formula, symmetry, theory, result, experiment
CrCo4Ga3, "P4/mmm, tetragonal", MACE-MPA-0 (machine-learned potential), elastic constant C44 112.3 GPa; Poisson's ratio (Hill average) 0.323, -
TiPt3Si6, P3m1, MACE-MPA-0 (machine-learned potential), elastic constant C44 46.84 GPa; Poisson's ratio (Hill average) 0.371; longitudinal speed of sound in a polycrystal 4.800 km/s; transverse speed of sound in a polycrystal 2.173 km/s; elastic Debye temperature 287.9 K, -
MgSc2B6, P6/mmm, PET-OMat-S (machine-learned potential), elastic constant C44 144.1 GPa; Poisson's ratio (Hill average) 0.124; longitudinal speed of sound in a polycrystal 10.99 km/s; transverse speed of sound in a polycrystal 7.204 km/s; elastic Debye temperature 1094 K, -
Au4SiO4, "P42/n, tetragonal", PBEsol, elastic constant C44 16.07 GPa; Poisson's ratio (Hill average) 0.434; longitudinal speed of sound in a polycrystal 2.964 km/s; transverse speed of sound in a polycrystal 1.011 km/s; elastic Debye temperature 139.5 K, -
AuCu3Al2, "I41/amd, tetragonal", EAM (force field), elastic constant C44 49.88 GPa; Poisson's ratio (Hill average) 0.363, -
Ba7Sr4Ca, P-3m1, PBEsol, elastic constant C44 5.51 GPa; Poisson's ratio (Hill average) 0.252; longitudinal speed of sound in a polycrystal 2.345 km/s; transverse speed of sound in a polycrystal 1.350 km/s; elastic Debye temperature 117.8 K, -
SrOs2O6, P-31m, PBEsol, elastic constant C44 37.73 GPa; Poisson's ratio (Hill average) 0.339; longitudinal speed of sound in a polycrystal 4.414 km/s; transverse speed of sound in a polycrystal 2.177 km/s; elastic Debye temperature 303.7 K, -
LaPdAuAg, "R3m, rhombohedral", PET-OMat-S (machine-learned potential), elastic constant C44 22.86 GPa; Poisson's ratio (Hill average) 0.366; longitudinal speed of sound in a polycrystal 3.190 km/s; transverse speed of sound in a polycrystal 1.468 km/s; elastic Debye temperature 174.1 K, -
SrZnO2, "P3121, trigonal", MACE-MPA-0 (machine-learned potential), elastic constant C44 31.12 GPa; highest zone-centre vibration of the computed cell 563.5 cm⁻¹; Poisson's ratio (Hill average) 0.350; longitudinal speed of sound in a polycrystal 5.114 km/s; transverse speed of sound in a polycrystal 2.456 km/s; elastic Debye temperature 327.5 K, -
PtPdNi2, "R3m, rhombohedral", SevenNet-0 (machine-learned potential), elastic constant C44 51.40 GPa; Poisson's ratio (Hill average) 0.367; longitudinal speed of sound in a polycrystal 4.710 km/s; transverse speed of sound in a polycrystal 2.161 km/s; elastic Debye temperature 305.0 K, -
YCo2P2, P4/nmm, SevenNet-0 (machine-learned potential), elastic constant C44 26.01 GPa; Poisson's ratio (Hill average) 0.382; longitudinal speed of sound in a polycrystal 5.822 km/s; transverse speed of sound in a polycrystal 2.540 km/s; elastic Debye temperature 354.7 K, -
Fr3Ag3Sb2, "R-3m, rhombohedral", HSE06, elastic constant C44 6.72 GPa; Poisson's ratio (Hill average) 0.344; longitudinal speed of sound in a polycrystal 1.868 km/s; transverse speed of sound in a polycrystal 0.911 km/s; elastic Debye temperature 88.87 K, -
ordered Rb0.5K0.5ZnP, "P-3m1, trigonal", MACE-MPA-0+D3(BJ) (machine-learned potential), elastic constant C44 16.30 GPa; Poisson's ratio (Hill average) 0.245; longitudinal speed of sound in a polycrystal 4.447 km/s; transverse speed of sound in a polycrystal 2.583 km/s; elastic Debye temperature 291.5 K, -
Ti2PtSe6, P-31m, vdW-DF2, elastic constant C44 4.63 GPa; highest zone-centre vibration of the computed cell 227.8 cm⁻¹; Poisson's ratio (Hill average) 0.305, -
LiBaBiCl6, P312, r2SCAN, elastic constant C44 13.20 GPa; Poisson's ratio (Hill average) 0.343; longitudinal speed of sound in a polycrystal 3.244 km/s; transverse speed of sound in a polycrystal 1.587 km/s; elastic Debye temperature 170.6 K, -
PdCuSn, I4/mmm, PET-MAD-S 1.6 (machine-learned potential), elastic constant C44 38.95 GPa; Poisson's ratio (Hill average) 0.358; longitudinal speed of sound in a polycrystal 4.053 km/s; transverse speed of sound in a polycrystal 1.906 km/s; elastic Debye temperature 249.6 K, -
BaNi2Si, R-3m, MACE-MPA-0 (machine-learned potential), elastic constant C44 13.15 GPa; Poisson's ratio (Hill average) 0.315; longitudinal speed of sound in a polycrystal 4.349 km/s; transverse speed of sound in a polycrystal 2.262 km/s; elastic Debye temperature 276.4 K, -
Pt3Cu4Al, "R3m, rhombohedral", PET-OMAD-S (machine-learned potential), elastic constant C44 46.51 GPa; Poisson's ratio (Hill average) 0.341; longitudinal speed of sound in a polycrystal 4.459 km/s; transverse speed of sound in a polycrystal 2.189 km/s; elastic Debye temperature 308.6 K, -
GeBiTe3, "P-31m, trigonal", rVV10, elastic constant C44 12.33 GPa; Poisson's ratio (Hill average) 0.289, -
Sr2Pt4Si3, "I-4m2, tetragonal", PET-OMAD-S (machine-learned potential), elastic constant C44 46.34 GPa; Poisson's ratio (Hill average) 0.347; longitudinal speed of sound in a polycrystal 4.128 km/s; transverse speed of sound in a polycrystal 1.997 km/s; elastic Debye temperature 250.3 K, -
Ca8Y, I4/mmm, SevenNet-0 (machine-learned potential), elastic constant C44 9.51 GPa; Poisson's ratio (Hill average) 0.320; longitudinal speed of sound in a polycrystal 3.865 km/s; transverse speed of sound in a polycrystal 1.987 km/s; elastic Debye temperature 192.7 K, -
Ga2GeSe, I-42d, r2SCAN, elastic constant C44 44.83 GPa; Poisson's ratio (Hill average) 0.251; longitudinal speed of sound in a polycrystal 4.603 km/s; transverse speed of sound in a polycrystal 2.655 km/s; elastic Debye temperature 305.2 K, -
Na2TiTeO6, R-3, MACE-MPA-0 (machine-learned potential), elastic constant C44 9.17 GPa; Poisson's ratio (Hill average) 0.373; longitudinal speed of sound in a polycrystal 6.406 km/s; transverse speed of sound in a polycrystal 2.882 km/s; elastic Debye temperature 429.3 K, -
Nb2Ru3In, "P4/mmm, tetragonal", PET-OMAD-S (machine-learned potential), elastic constant C44 81.74 GPa; Poisson's ratio (Hill average) 0.349; longitudinal speed of sound in a polycrystal 5.271 km/s; transverse speed of sound in a polycrystal 2.539 km/s; elastic Debye temperature 339.3 K, -
lithium niobate-type MgTiO3, -, SevenNet-0+D3(BJ) (machine-learned potential), elastic constant C44 64.26 GPa; Poisson's ratio (Hill average) 0.309; longitudinal speed of sound in a polycrystal 8.161 km/s; transverse speed of sound in a polycrystal 4.287 km/s; elastic Debye temperature 656.3 K, "MgTiO3 (R-3): Debye temperature = 687 K (from elastic constants, from the density and sound velocities measured by Liebermann); MgTiO3 (ilmenite structure, R-3): longitudinal speed of sound = 8.38 km/s (polycrystal), transverse speed of sound = 4.49 km/s (polycrystal)"
Hf2Pt2AlSb, "I-42d, tetragonal", MACE-MPA-0+D3(BJ) (machine-learned potential), elastic constant C44 67.18 GPa; Poisson's ratio (Hill average) 0.332; longitudinal speed of sound in a polycrystal 4.466 km/s; transverse speed of sound in a polycrystal 2.238 km/s; elastic Debye temperature 273.9 K, -
MgTiAuAg, "F-43m, cubic", PBEsol, elastic constant C44 76.62 GPa; Poisson's ratio (Hill average) 0.339; longitudinal speed of sound in a polycrystal 4.338 km/s; transverse speed of sound in a polycrystal 2.143 km/s; elastic Debye temperature 279.5 K, -
Ti6Ni7, "R-3m, rhombohedral", MEAM (force field), elastic constant C44 50.89 GPa; Poisson's ratio (Hill average) 0.309; longitudinal speed of sound in a polycrystal 5.884 km/s; transverse speed of sound in a polycrystal 3.095 km/s; elastic Debye temperature 432.0 K, -
Y4HfCN4, I4/m, PET-OMat-S (machine-learned potential), elastic constant C44 125.2 GPa; highest zone-centre vibration of the computed cell 524.0 cm⁻¹; energy of mixing from Y4HfN5 and Y4HfC5 in the I4/m structure -51.09 meV/atom; Poisson's ratio (Hill average) 0.196; longitudinal speed of sound in a polycrystal 6.849 km/s; transverse speed of sound in a polycrystal 4.212 km/s, -
ScHf3C2S2, "P3m1, trigonal", MACE-MPA-0 (machine-learned potential), elastic constant C44 102.7 GPa; Poisson's ratio (Hill average) 0.224; longitudinal speed of sound in a polycrystal 5.774 km/s; transverse speed of sound in a polycrystal 3.442 km/s; elastic Debye temperature 460.3 K, -
LaPtInGa2, "P4/nmm, tetragonal", PET-MAD-S 1.6 (machine-learned potential), elastic constant C44 25.88 GPa; Poisson's ratio (Hill average) 0.351; longitudinal speed of sound in a polycrystal 3.511 km/s; transverse speed of sound in a polycrystal 1.684 km/s; elastic Debye temperature 202.7 K, -
Cs2MgBr2Cl2, I4/mmm, HSE06, elastic constant C44 4.23 GPa; energy of mixing from Cs2MgCl4 and Cs2MgBr4 in the I4/mmm structure -11.41 meV/atom; longitudinal speed of sound in a polycrystal 2.752 km/s; hole mass (harmonic mean over directions) 1.923 m_e, -